formula & space group & theory & volume [Å³ per atom] & observed \\
\hline
HfSn3S8 & P-3m1 & r2SCAN+D3(BJ)-ATM & 23.2 & - \\
In5NAs4 & R3m & GGA-PBE & 26.7 & - \\
tetragonal MoCrAl & I4mm, No. 107 & SevenNet-l3i5 (machine-learned potential) & 14.0 & - \\
monoclinic HfZr7C2N6 & Pm, No. 6 & PET-OMAD-S (machine-learned potential) & 12.0 & - \\
rhombohedral AlInO3 & R3c, No. 161 & GGA-PBEsol & 10.2 & - \\
tungsten & - & DFT-LDA & 15.4 & volume 15.85 Å³/atom (diffraction) \\
alpha-gallium & - & GGA-PBE & 20.5 & volume 19.59 Å³/atom (diffraction) \\
monoclinic Al2InGa3P6 & Cm, No. 8 & GGA-PBEsol & 21.0 & - \\
monoclinic IrWO5 & Pm, No. 6 & GGA-PBE & 13.4 & - \\
1T-hafnium disulfide & P-3m1, No. 164 & PBE+D3(BJ) & 21.5 & - \\
Sc3SnC & Pm-3m & GGA-PBE & 18.7 & - \\
tetragonal Y5Sc3In4N12 & I-4m2, No. 119 & MACE-MPA-0+D3(BJ) (machine-learned potential) & 13.1 & - \\